| Formula | Space group | Theory | Result | observed |
|---|---|---|---|---|
| FeB (iron monoboride) | I4₁/amd | r²SCAN | largest atomic moment 2.19 μB; magnetisation 1.52 T; size of the spin polarisation at Fermi level 39 %; lead of parallel spins over the best other order 29 meV per magnetic atom | FeB (Pnma): ordered moment 1.1 μB (for Fe, 4 K, magnetisation), saturation moment per atom 0.56 μB (extrapolated to 0 K) |
| Sc₄BN₅ | P2₁ | r²SCAN | volume 10.8 Å³ per atom | - |
| BiFe₃O₆ | Pc | r2SCAN+U | density 7.01 g/cm³; energy above competing phases 33 meV/atom | - |
| Nb₄CrC₄ | I4/m | r²SCAN | calculated band gap 0.00 eV | - |
| TiVO4(NO3) | Pbca | r2SCAN+rVV10 | volume 13.1 Å³ per atom | - |
| BiGa2O5 | Pc | HSE06+D3 | magnetic moment 0.00 μB per atom | - |
| Bi2VO4 | P2/m | r2SCAN+U+rVV10 | magnetic moment 0.00 μB per atom | - |
| Cu₃GeO₅ | P2/m | r²SCAN | largest atomic moment 0.61 μB; magnetisation 0.00 T; lead of parallel spins over the best other order -48 meV per magnetic atom | - |